Calculated properties

GGA-PBE run on ordered Cd0.5Mg0.5S0.5Se0.5 (P3m1, no. 156) finished: calculated minimum direct energy gap = 1.369 eV
HSE06@PBE run on CO2 (P6222, no. 180) finished: calculated minimum direct energy gap = 8.803 eV
HSE06@PBE run on rutile HfO2, -3% biaxial strain in the (001) plane finished: calculated minimum direct energy gap = 5.780 eV [expt.: unstrained HfO2 (phase not stated): smallest direct gap 5.9 eV]
PBE0@PBE run on MoSe2, 2D sheet, on the lattice of MoS2 finished: calculated minimum direct energy gap = 3.289 eV
r2SCAN meta-GGA run on ordered Ba0.5Sr0.5TiO3 (Amm2, no. 38), +1% uniaxial strain along [100] finished: calculated minimum direct energy gap = 2.677 eV [expt.: Ba0.5Sr0.5TiO3 (alloy, Pm-3m): smallest direct gap 3.96 eV (film, optical transmittance)]
GW (G₀W₀@PBE) run on ZnSiN2 (R3m, no. 160) finished: calculated minimum direct energy gap = 1.772 eV
PBE0@PBE run on cubic perovskite CsCdCl3 finished: calculated minimum direct energy gap = 4.501 eV [expt.: CsCdCl3 (P63/mmc): optical gap 4.75 eV (optical absorption)]
r2SCAN meta-GGA run on ordered Sn0.2Si0.8C (P3m1, no. 156) finished: calculated minimum direct energy gap = 2.767 eV